First-principles data

Task: estimate the HSE06@PBE result for trigonal Sr3SnSe [P3m1, trigonal].
Answer: calculated electronic band gap 0.7 eV

Q: What does PBEsol+D3(BJ) give for orthorhombic Sn2PbSi [Pmm2, orthorhombic]?
A: The calculated electronic band gap is 0.0 eV.

Q: What does PBE0 give for hexagonal ScInO3 [P63/mmc, hexagonal]?
A: The calculated electronic band gap is 4.3 eV.

Q: What does WC give for tetragonal Li6S2ClI [P4/mmm, tetragonal]?
A: The calculated electronic band gap is 3.6 eV.

Q: What does HSE06@PBE give for rhombohedral perovskite potassium niobate?
A: The calculated electronic band gap is 4.0 eV.

Task: estimate the HSE06@PBE result for monoclinic SnGe4SiN8 [Pm, monoclinic] (-2.4% uniaxial strain along [100]).
Answer: calculated electronic band gap 3.4 eV

Task: estimate the PBEsol result for cubic K3BiO3 [P213, cubic].
Answer: calculated electronic band gap 3.3 eV

Q: What does LAK give for cubic germanium telluride (GeTe) [F-43m, cubic]?
A: The calculated electronic band gap is 0.0 eV.
Experiment gives GeTe (distorted rock salt, R3m) a band gap of 0.6 eV.

Q: What does PBE give for rock-salt PbSe [Fm-3m] (-0.8% uniaxial strain along [110])?
A: The calculated electronic band gap is 0.2 eV.
In the lab, unstrained PbSe (cubic, Fm-3m) shows a band gap of 0.27 eV (300 K).

Task: estimate the BLYP result for YNi2Si2 [I4/mmm].
Answer: calculated electronic band gap 0.0 eV

Task: estimate the PW91 result for tetragonal SnCd2Se3 [I4/mmm, tetragonal] (+2.4% biaxial strain in the (100) plane).
Answer: calculated electronic band gap 0.0 eV

Task: estimate the HSE06 result for PtO [P42/mmc].
Answer: calculated electronic band gap 0.9 eV
In experiments on PtO (phase not stated), the band gap is 1.3 eV (anodic passive film on the metal).